Simulation summary

Compound & Space group & Method & Magnetic moment per atom [μB/atom] & measured \\
\hline
Fe$_2$MoO$_6$ & P4$_2$/mnm, No. 136 & r²SCAN & 0.00 & - \\
Ni2GaO4 & Fd-3m & PBE+U & 0.43 & - \\
Co$_4$TiGeO$_8$ & Cm, No. 8 & r²SCAN & 0.86 & - \\
NiFe & C2/m, No. 12 & GGA-PBE & 1.58 & NiFe (alloy, Fm-3m): saturation moment per atom = 1.64 μB (magnetic induction) \\